Calculated properties

HSE06 gives BaSr2CaS4 (Cmmm) an a-axis lattice constant of 8.563 Å, a lattice parameter b of 12.10 Å, a unit cell dimension c of 4.272 Å, a theoretical density of 3.609 g/cm³, an average nearest-neighbor distance of 2.973 Å and a min. Ba–1NN distance of 3.128 Å. sX-LDA gives BaSrHgPb (F-43m) (remark: doubtful: the gap is so narrow that the bands may be crossed or inverted) a theoretical smallest direct gap of 0.500 eV. SevenNet-0 (machine-learned potential) gives LaY3Zn3Ga (R-3m) (R-3m configuration, 50% heteroatomic pairs) a volume of 24.0 Å3/atom. HSE06 predicts that SrPbO3 (Imma) (lattice parameters set to SrPtO3 values) has a theoretical bandgap of 1.93 eV. When unstrained SrPbO3 (Pnma) is measured, the band gap is 1.76 eV (optical). r2SCAN gives TaNbSe8 (P422) a theoretical density of 6.565 g/cm³, an average nearest-neighbor distance of 2.567 Å, an a-axis lattice constant of 5.962 Å, a unit cell dimension c of 6.444 Å and a mean bond length between the Se site and its 5 nearest neighbours of 2.797 Å. rev-vdW-DF2 gives FeWO4Cl (Pmmn) (up-up-down-down antiferromagnetic order) a largest on-site spin moment of 3.886 μ_B and a relative energy ΔE (FM start = 0) of -16.91 meV per Fe atom. LAK predicts that BiCrCl6 (C2) (lattice parameters set to BiCrBr6 values) has a CBM effective mass of 2.70 m0. r2SCAN gives La2Ni2In (P4/mbm) (biaxially strained by +2.4% in the (100) plane) a unit cell dimension c of 3.961 Å, a theoretical density of 7.380 g/cm³, an average nearest-neighbor distance of 2.773 Å, a min. La–1NN distance of 2.976 Å, a longest center-to-vertex distance in the La coordination polyhedron of 3.047 Å and a strain component in the direction normal to (100) of -2.721 %. In experiments on unstrained La2Ni2In (tetragonal Mo2FeB2 type, P4/mbm), a = 7.645, c = 3.891 Å (single crystal, powder XRD).